Computed values

Compound  Symmetry  Case  Theory  Remark  Result  experimental value
CdInGaO₄  R3m, #160  -  SevenNet-l3i5+D3(BJ) (machine-learned potential)  -  lowest zone-centre optic mode frequency (negative when imaginary) 63.01 cm-1  -
RbKS₃  Cmc2₁, #36  -1.5% uniaxial strain along [001]  GGA-PBEsol  -  average volume per atom 27.3 Å³ per atom  -
PbCdSeTe  Pmm2, #25  -  GLLB-SC  -  m_h* (harmonic average over directions) 0.605 m_0  -
BaSrO₂  R-3m, #166  -3.6% biaxial strain in the (11-20) plane  HSE06@PBE  -  calculated energy gap 3.82 eV  -
Pb₂BiTaO₆  Amm2, #38  -2.25% biaxial strain in the (001) plane, other dimensions held  GGA-PBEsol  -  E_strained − E_unstrained 12.16 meV/atom; average in-plane stress (σ_xx + σ_yy)/2 (tensile > 0) -5.064 GPa  -
Se  Pbam, #55  -  PBE+D3(BJ)  -  average volume per atom 22.0 Å³ per atom  Se (P21/c): volume 28.47 Å³/atom (173 K, diffraction)
HfNbC2  P4/mmm  -0.8% biaxial strain in the (100) plane  WC  -  electronic DOS in a window of about ±0.2 eV centered on the Fermi energy 0.302 states/eV per atom; average Fermi velocity 7.035 10⁵ m/s  -
Y3GaSb4  P3m1  at 8 GPa  PBE0@PBE  doubtful: the step to a band edge, which was taken from another method's bands, may not hold here  calculated energy gap 1.09 eV  -